With r2SCAN+rVV10, we obtain for monoclinic SnGe7S8 [Cm, #8] a hole mass (harmonic mean over directions) of 1.149 m_e.

Calculations on tetragonal NiMnCoFe3 [P4mm, #99] ([001]–[110] shear strain: +3.6%) with DFT-LDA (remark: doubtful) yield a density of states within about 0.2 eV of the Fermi level of 1.579 states/eV per atom.

Calculations on aluminium nitride (-1.5% uniaxial deformation along [11-20]) with PET-OMat-S (machine-learned potential) yield an energy relative to the unstrained cell of 2.505 meV/atom and a uniaxial stress, positive in tension of -5.048 GPa.

Calculations on Ta3TiP4 [Pm-3m] with rSCAN yield a computed band gap of 0.00 eV.

With GGA-PBEsol, we obtain for IrNiGeSi [Pmn21] a density of 10.62 g/cm³, a mean distance to the nearest neighbour of 2.362 Å, a lattice constant a of 3.500 Å, a lattice constant b of 5.288 Å, a lattice constant c of 5.940 Å and a mean distance from the Ir site to its 10 nearest neighbours of 2.594 Å.

Calculations on β-dimagnesium diphosphate [C2/m, #12] ((001) biaxial strain, ε = +1.6%) with GGA-PBEsol yield a longest distance from P to its first shell of neighbours of 1.585 Å and a strain normal to the (001) plane of -1.365 %.

Calculations on orthorhombic Zr3HfO8 [Pmm2, #25] (under biaxial strain of +2% in the (100) plane, other dimensions fixed) with GGA-PBEsol yield an energy relative to the unstrained cell of 9.843 meV/atom and a mean in-plane stress, positive in tension of 7.224 GPa.

Calculations on TiSiC2 [R3m] (+1.6% uniaxial strain along [11-20], other dimensions held) with MACE-MPA-0 (machine-learned potential) yield an energy relative to the unstrained cell of 2.635 meV/atom and a uniaxial stress, positive in tension of 4.437 GPa.

With GW (G0W0@PBE), we obtain for monoclinic Ga3YN4 [Pm, #6] a computed band gap of 1.95 eV.

Calculations on orthorhombic Nb3HfO8 [Immm, #71] with GGA-PBE yield a volume of 12.2 Å³ per atom.

With DFT-LDA, we obtain for orthorhombic Nb3ZrO8 [Cmmm, #65] a formation energy of -3.05 eV per atom.

Calculations on SiGe5P8 [Pm] with LAK (remark: doubtful: the gap is so narrow that the bands may be inverted) yield a hole mass (harmonic mean over directions) of 0.656 m_e.

Calculations on trigonal Nb2W2SSe7 [P3m1, #156] with r2SCAN+D3(BJ) yield a density of 7.537 g/cm³, a mean distance to the nearest neighbour of 2.542 Å, a lattice constant a of 3.357 Å, a lattice constant c of 25.70 Å and a mean distance from the Nb site to its 6 nearest neighbours of 2.575 Å.

Calculations on LiI [Fm-3m] with r²SCAN yield a volume of 26.9 Å³ per atom. As measured, LiI (Fm-3m) has a volume of 27.00 Å³/atom (diffraction).

With DFT-LDA, we obtain for zincblende hafnium(III) nitride a volume of 13.9 Å³ per atom. Measurements on HfN (Fm-3m) find a volume of 11.53 Å³/atom (diffraction).

Calculations on tetragonal Na4SSe [P4/mmm, #123] (under biaxial strain of +2% in the (001) plane, other dimensions fixed) with r2SCAN+D3(BJ) yield a computed smallest direct gap of 2.782 eV.

With WC, we obtain for monoclinic Ni3PdSi4 [Pm, #6] (+2.4% uniaxial deformation along [001]) a computed band gap of 0.00 eV.

Calculations on tetragonal GaAl2As3 [I-4m2, #119] ((110) biaxial strain, ε = +3%) with PBEsol+D3 yield a lowest optical phonon at the zone centre (negative if imaginary) of 77.27 cm⁻¹.

With r²SCAN, we obtain for elpasolite LuNaCs2Cl6 an electron effective mass of 1.15 electron masses.

With GGA-PBE, we obtain for Lu2Co12Ge7 [P-6] a magnetic moment of 0.11 μB per atom.

Calculations on monoclinic lanthanum orthotantalate [P21, #4] with GGA-PBEsol yield a volume of 12.5 Å³ per atom. Experimentally, LaTaO4 (Cmc21) has a volume of 13.72 Å³/atom (diffraction).

Calculations on rhombohedral ZnCdSSe [R3m, #160] with PET-OMat-S (machine-learned potential) yield a volume of 24.9 Å³ per atom.

With GGA-PBEsol, we obtain for trigonal Nb2HfCN2 [P3m1, #156] a volume of 11.0 Å³ per atom.

With GGA-PBEsol, we obtain for rhombohedral NdRbTe2 [R-3m, #166] a volume of 38.0 Å³ per atom. In the lab, it shows a volume of 38.70 Å³/atom (diffraction).